Relaxed structures from a DFT study of Sb on Si's site in Si3N4 (P31c)

They can include metastable forms and reference structures, such as a clean host or a free molecule. Learned potentials proposed many of the starting structures, and made any amorphous part.

A periodic cell (N48SbSi35, charge -3), relaxed in r2SCAN with forces of up to 0.26 eV/Å left:
84
Lattice="3.8763 -6.7139 5.6197 -7.7525 0 5.6197 -3.8763 -6.7139 -5.6197" pbc="T T T"
N -3.677 -6.909 -4.051
Si -5.428 -6.951 -3.961
Si -3.477 -5.219 -3.946
N -2.586 -8.909 -2.582
N -2.593 -4.583 -2.611
N -6.445 -6.825 -2.504
N -4.991 -9.289 -1.29
Si -3.57 -8.283 -1.257
N -3.944 -6.585 -1.316
N -8.806 -6.395 -1.259
N -1.045 -6.374 -1.282
N -5.639 -4.307 -1.263
N -1.141 -2.648 -1.281
Si -5.561 -6.038 -1.226
Si -2.578 -5.543 -1.17
Si -6.125 -9.587 -0.014
Si -7.931 -7.254 -0.039
Si -0.355 -7.32 0.033
Si -5.257 -3.218 -0.023
Si -2.286 -2.818 0.04
N -2.671 -8.229 0.133
Sb -1.907 -10.159 0.226
N -6.315 -6.677 0.214
N -2.667 -4.529 0.221
N -5.543 -8.996 1.528
N -8.697 -7.096 1.524
N -5.033 -4.021 1.511
N -1.66 -2.23 1.535
Si -10.187 -7.988 1.61
Si -5.512 -7.245 1.638
N -1.062 -6.929 1.589
Si -2.608 -7.698 1.714
N -3.939 -6.576 1.737
Si -3.566 -4.923 1.654
N -1.25 -11.811 1.878
N -3.853 -11.172 2.521
N -7.741 -4.496 2.465
N 0.033 -4.474 2.526
Si -2.209 -10.482 2.679
Si -4.116 -12.86 2.831
Si -5.189 -10.143 2.819
Si -7.98 -6.184 2.816
Si -0.208 -6.159 2.838
Si 1.654 -3.891 2.768
Si -6.182 -3.825 2.764
Si -9.085 -3.444 2.789
Si -1.313 -3.378 2.779
N -6.45 -11.332 3.002
N 1.345 -6.887 3.001
N -6.353 -6.71 3.039
N -2.615 -4.537 3.039
N -6.542 -2.151 3.003
N -2.798 -8.752 3.062
N 2.577 -4.687 3.9
Si 2.298 -6.256 4.313
N -5.542 -4.413 4.271
Si -6.484 -12.314 4.446
N -5.107 -9.324 4.369
N -1.042 -6.381 4.36
Si -3.639 -8.386 4.486
N -3.91 -6.668 4.513
Si -5.547 -6.141 4.46
Si -2.569 -5.558 4.458
Si -7.403 -1.765 4.458
N -3.812 -2.223 5.24
N -0.008 -8.921 5.311
N -7.847 -8.996 5.413
Si -5.137 -3.292 5.519
Si -6.284 -9.637 5.635
Si -0.204 -7.232 5.623
N 1.442 -6.743 5.748
N -2.662 -8.786 5.845
N -6.399 -6.754 5.82
N -2.651 -4.555 5.846
N -6.428 -2.206 5.782
N -6.557 -11.336 5.859
N -5.013 -4.077 7.029
N -5.536 -9.061 7.118
N -1.047 -6.988 7.148
Si -5.551 -7.332 7.217
Si -2.577 -7.807 7.262
N -3.917 -6.71 7.273
Si -3.587 -5 7.293
N -3.83 -6.821 10.063

A periodic cell (N48SbSi35, charge -5), relaxed in r2SCAN with forces of up to 0.17 eV/Å left:
84
Lattice="3.8763 -6.7139 5.6197 -7.7525 0 5.6197 -3.8763 -6.7139 -5.6197" pbc="T T T"
N -3.82 -6.721 -3.994
N -2.654 -8.796 -2.627
N -6.312 -6.64 -2.623
N -2.564 -4.602 -2.602
N -5.209 -8.983 -1.487
N -0.998 -6.354 -1.271
N -1.106 -2.659 -1.301
Si -3.587 -8.371 -1.228
N -3.844 -6.632 -1.194
N -8.742 -6.439 -1.245
Si -5.477 -6.115 -1.173
Si -2.525 -5.549 -1.168
N -5.584 -4.38 -1.155
Sb -3.429 -10.86 -0.094
Si -5.985 -9.746 0.006
Si -7.898 -7.306 -0.005
Si -0.209 -7.33 -0.032
Si -5.222 -3.242 0.046
Si -2.279 -2.843 -0.02
N -6.281 -6.715 0.233
N -2.649 -4.54 0.229
N -2.914 -8.77 0.26
N -8.713 -7.028 1.527
N -1.066 -7.028 1.498
N -1.662 -2.316 1.502
Si 0.277 -11.687 1.644
N -5.593 -9.014 1.61
Si -2.58 -7.868 1.623
Si -10.258 -7.838 1.604
N -4.989 -4.053 1.561
Si -1.571 -0.576 1.64
N -1.121 -10.87 1.744
Si -5.482 -7.291 1.664
N -3.87 -6.67 1.701
Si -3.526 -4.993 1.669
N -0.041 -4.499 2.415
N -7.71 -4.472 2.458
N -3.825 -11.136 2.731
Si -4.083 -12.823 2.85
Si -7.953 -6.158 2.816
Si -0.248 -6.185 2.779
Si -6.151 -3.819 2.803
Si -9.078 -3.448 2.763
Si -1.343 -3.402 2.813
Si -2.214 -10.509 2.887
Si -5.203 -10.137 2.879
Si 1.541 -3.813 2.944
N -6.368 -11.378 3.035
N 1.307 -6.904 3.042
N -6.305 -6.652 3.042
N -6.505 -2.139 3.002
N -2.637 -8.81 3.077
N -2.632 -4.572 3.073
Si 2.324 -6.214 4.333
N -5.543 -4.376 4.319
N -5.014 -9.319 4.394
N -1.052 -6.397 4.356
Si -7.376 -1.743 4.446
Si -6.418 -12.32 4.492
Si -3.567 -8.401 4.475
N -3.887 -6.71 4.482
Si -5.505 -6.109 4.493
Si -2.598 -5.548 4.549
N -7.686 -8.866 5.138
N -0.002 -8.938 5.319
N -3.754 -2.247 5.303
Si -6.295 -9.594 5.583
Si -0.174 -7.229 5.619
Si -5.109 -3.253 5.591
N 1.545 -6.914 5.75
N -6.414 -2.094 5.786
N -6.501 -11.312 5.863
N -2.615 -8.779 5.868
N -6.342 -6.638 5.883
N -2.892 -4.606 5.925
N -5.556 -9.054 7.117
N -5.145 -3.953 7.103
N -0.995 -6.984 7.165
Si -2.571 -7.765 7.278
Si -5.554 -7.331 7.256
N -3.939 -6.721 7.339
Si -3.855 -4.948 7.612
N -4.98 -4.766 9.265
N -3.795 -6.807 10.089

A periodic cell (N48SbSi35, charge -4, atomic moments summing to 0.5 μB), relaxed in r2SCAN with forces of up to 0.32 eV/Å left:
84
Lattice="3.8763 -6.7139 5.6197 -7.7525 0 5.6197 -3.8763 -6.7139 -5.6197" pbc="T T T"
N -3.708 -6.852 -4.104
Si -5.467 -7.019 -3.918
N -2.624 -8.895 -2.619
N -2.608 -4.574 -2.6
N -6.556 -7.019 -2.481
Si -5.505 -6.004 -1.427
N -4.974 -9.352 -1.273
N -3.889 -6.655 -1.252
N -8.827 -6.422 -1.26
N -1.027 -6.369 -1.292
N -1.15 -2.631 -1.288
Si -3.546 -8.348 -1.222
Si -2.571 -5.558 -1.18
N -5.701 -4.269 -1.164
Si -7.882 -7.236 -0.066
Si -6.139 -9.613 0.003
Si -0.277 -7.281 0.003
Si -5.265 -3.187 0.023
Si -2.289 -2.827 0.032
N -2.667 -8.492 0.176
N -6.274 -6.661 0.153
N -2.666 -4.532 0.216
Sb -1.534 -10.261 0.398
N -5.551 -8.992 1.531
N -8.681 -7.09 1.506
N -1.067 -6.951 1.542
N -5.018 -4.004 1.536
N -1.648 -2.247 1.524
Si -10.208 -7.928 1.582
Si -5.508 -7.231 1.583
Si -3.563 -4.936 1.65
Si 0.283 -11.835 1.679
Si -2.607 -7.745 1.672
N -3.911 -6.602 1.688
N -1.304 -12.023 2.377
N -3.877 -11.206 2.549
N -7.749 -4.481 2.461
N 0.001 -4.491 2.5
Si 1.603 -3.859 2.672
Si -4.139 -12.905 2.84
Si -2.255 -10.527 2.776
Si -5.194 -10.147 2.814
Si -7.968 -6.178 2.792
Si -0.237 -6.179 2.825
Si -6.194 -3.802 2.756
Si -9.102 -3.441 2.785
Si -1.332 -3.391 2.786
N -6.447 -11.312 3.036
N -2.776 -8.761 3.045
N 1.296 -6.936 3.024
N -6.33 -6.683 3.013
N -2.629 -4.547 3.046
N -6.562 -2.126 2.987
Si 2.284 -6.23 4.297
N -5.549 -4.384 4.25
N -5.06 -9.312 4.352
N -1.057 -6.367 4.359
Si -5.53 -6.111 4.443
Si -7.419 -1.729 4.441
Si -6.459 -12.303 4.472
Si -3.613 -8.369 4.462
N -3.906 -6.658 4.494
Si -2.584 -5.532 4.505
N -3.796 -2.206 5.215
N -7.725 -8.916 5.309
N -0.004 -8.899 5.338
Si -5.138 -3.233 5.463
Si -6.215 -9.631 5.614
Si -0.21 -7.205 5.628
N -2.664 -8.743 5.847
N -6.371 -6.681 5.832
N 1.441 -6.69 5.766
N -6.434 -2.154 5.751
N -6.457 -11.328 5.872
N -2.701 -4.554 5.898
N -5.066 -3.993 6.951
N -5.523 -9.047 7.115
N -1.081 -6.961 7.131
Si -5.567 -7.324 7.232
Si -2.608 -7.762 7.254
N -3.957 -6.69 7.29
Si -3.752 -4.957 7.465
N -5.12 -4.755 9.231
N -3.843 -6.786 10.056

A periodic cell (N96SbSi71, charge -4, atomic moments summing to 0.5 μB), relaxed in r2SCAN with forces of up to 0.24 eV/Å left:
168
Lattice="0 13.4278 0 11.6288 6.7139 0 -3.8763 6.7139 -11.2395" pbc="T T T"
Si 1.627 17.235 -11.233
Si 7.494 19.537 -11.231
Si 5.475 24.012 -11.222
N 5.327 13.431 -11.104
N -2.554 17.917 -11.067
N 5.074 18.326 -11.058
N -2.536 8.787 -10.997
N 1.232 11.302 -11.023
N -2.478 13.433 -11.016
N 1.227 15.549 -11.018
N 1.46 20.101 -11.046
N 5.074 22.305 -11.033
Sb 6.236 16.571 -10.809
N 2.716 9.371 -9.705
N -1.665 11.113 -9.725
N 2.805 13.144 -9.746
N 7.901 13.27 -9.743
N -1.142 16.011 -9.745
N 2.195 17.819 -9.686
Si -2.477 18.92 -9.656
N -0.944 19.751 -9.723
N 6.719 19.851 -9.681
N 6.089 24.6 -9.73
Si 1.306 12.307 -9.615
Si -1.648 12.842 -9.614
N -0.013 13.422 -9.596
Si 8.021 15.001 -9.58
Si 0.333 15.116 -9.582
Si 5.166 19.058 -9.553
Si 2.262 19.563 -9.594
N 3.852 20.208 -9.551
Si 4.185 21.88 -9.601
Si 6.145 13.101 -9.538
N 0.01 8.941 -8.767
N 6.438 14.787 -8.831
N 7.733 22.385 -8.778
N 3.842 15.615 -8.676
Si -0.216 7.249 -8.453
Si -1.355 9.969 -8.468
Si -2.316 16.289 -8.492
Si 6.388 23.466 -8.478
Si 1.563 9.616 -8.441
Si 3.602 13.911 -8.39
Si 5.484 16.288 -8.448
Si 2.54 16.678 -8.39
Si 7.522 20.706 -8.439
N -2.605 8.819 -8.238
N 1.193 11.298 -8.222
N -2.469 13.446 -8.221
N 1.209 15.552 -8.178
N -2.622 17.966 -8.235
N 4.965 18.053 -8.175
N 1.427 20.168 -8.21
N 5.116 22.287 -8.216
N 5.051 13.074 -8.09
Si 6.103 14.091 -7.04
N -1.695 15.733 -6.973
N -1.028 7.031 -6.919
N 2.17 9.048 -6.905
N -1.174 10.798 -6.928
N 6.615 10.787 -6.913
Si 8.056 11.749 -6.853
N 2.758 13.712 -6.868
N 2.689 17.514 -6.855
N 6.718 20.471 -6.899
Si 2.238 7.315 -6.786
Si 0.294 11.729 -6.798
N -0.036 13.421 -6.786
N 7.741 13.427 -6.843
Si -1.651 14.007 -6.797
Si 9.048 14.542 -6.829
N 5.89 15.821 -6.757
Si 4.146 18.456 -6.755
Si 5.185 21.288 -6.796
Si 1.269 14.567 -6.726
N 3.857 20.179 -6.737
N 0.018 17.944 -6.023
N 3.874 11.189 -5.915
N 7.723 17.903 -5.909
Si -1.348 16.928 -5.769
Si 3.688 12.899 -5.653
Si 9.302 17.228 -5.657
Si -0.222 6.179 -5.646
Si 2.521 10.176 -5.63
Si 5.461 10.56 -5.64
Si 6.339 16.891 -5.568
Si 1.535 17.213 -5.602
Si 7.502 19.592 -5.624
N 9.008 11.363 -5.484
N 5.325 13.425 -5.465
N 1.412 6.72 -5.396
N 5.093 8.866 -5.404
N 1.226 11.313 -5.413
N 8.949 15.548 -5.431
N 5.088 18.08 -5.36
N 9.148 20.113 -5.416
N 1.135 15.557 -5.342
N -1.206 16.145 -4.29
N -1.023 6.394 -4.104
N 2.715 9.324 -4.117
N 6.084 11.118 -4.101
Si 6.122 12.878 -4.051
N 2.853 13.118 -4.105
N 2.158 17.83 -4.083
N 9.976 17.771 -4.147
N 6.687 19.866 -4.103
Si 2.23 6.134 -3.98
Si 4.194 8.429 -3.986
Si 1.305 12.327 -3.992
Si 9.064 12.291 -4.022
N -0.05 13.411 -3.977
N 7.763 13.432 -4.017
Si 8.068 15.13 -3.997
N 6.623 16.093 -4.035
Si 5.173 19.051 -3.957
Si 9.969 19.498 -4.005
N 3.853 6.735 -3.948
Si 0.131 15.16 -3.813
N 0.013 8.924 -3.143
N 7.761 8.91 -3.124
N 3.905 15.68 -3.134
Si 9.361 9.569 -2.941
Si -0.232 7.242 -2.807
Si 7.542 7.213 -2.808
Si 1.582 9.581 -2.84
Si 6.43 9.979 -2.823
Si 3.657 13.984 -2.839
Si 5.46 16.338 -2.793
Si 2.532 16.686 -2.818
Si 10.296 16.685 -2.833
N 1.409 6.714 -2.591
N 5.121 8.838 -2.595
N 1.229 11.259 -2.631
N 8.941 11.262 -2.648
N 5.309 13.462 -2.631
N 1.33 15.487 -2.609
N 9.019 15.536 -2.618
N 5.087 18.026 -2.58
N 9.078 19.898 -2.606
N 10.385 8.677 -1.986
N 2.72 4.085 -1.287
N 6.708 7.007 -1.289
Si 10.067 7.182 -1.32
N 2.229 8.993 -1.326
N 6.625 10.798 -1.289
N 2.889 13.695 -1.298
N 10.6 13.743 -1.277
N 6.05 15.757 -1.261
N 10.497 17.486 -1.295
Si 4.175 5.001 -1.162
N 3.871 6.706 -1.157
Si 2.232 7.265 -1.167
Si 5.193 7.83 -1.174
Si 0.364 11.659 -1.173
Si 8.082 11.769 -1.215
N 0.074 13.324 -1.192
N 7.74 13.478 -1.25
Si 6.124 14.019 -1.203
Si 1.338 14.518 -1.158
Si 9.072 14.567 -1.174
N 3.936 11.155 -0.35
N 0.033 4.475 -0.32
N 7.758 17.92 -0.316
Si 1.552 3.778 -0.005
Si 7.563 6.19 -0.007
Si 2.602 10.097 -0.048
Si 3.702 12.844 -0.033
Si 6.412 16.891 0
